[DFT-PBEsol] scandium copper indium oxide (ScCu2InO4) (P-3m1), biaxial ε∥ = +1%, (0001) plane: εzz (z normal to the (0001) plane) = -0.592 %
[DFT-r2SCAN] K2AgF4 (I4/mmm), -0.75% biaxial strain in the (110) plane: volume per atom = 17.3 Å³ per atom; vs observed: unstrained K2AgF4 (Cmce): volume 17.95 Å³/atom (200 K, diffraction)
[AM05] beta-CoGa: calculated electronic band gap = 0.00 eV
[HSE06@PBE] PbSn3O4, sheet (remark: doubtful): ionization energy = 5.31 eV
[rev-vdW-DF2] MoNbSe2Te2 (P-6m2), biaxial ε∥ = +1%, (0001) plane: volume per atom = 23.7 Å³ per atom
[DFT-HSE06] GeO4Ti (Pnc2), fixed SnGeO4 cell: calculated electronic band gap = 3.64 eV
[PET-OMAD-S (machine-learned potential)] Hg4SSeTe2 (P3m1) (remark: without LO-TO splitting): highest optical phonon frequency at Γ = 251 cm-1
[DFT (LDA)] magnesium copper oxide (MgCuO2) (P3m1): magnetization M = 0.06 μB/atom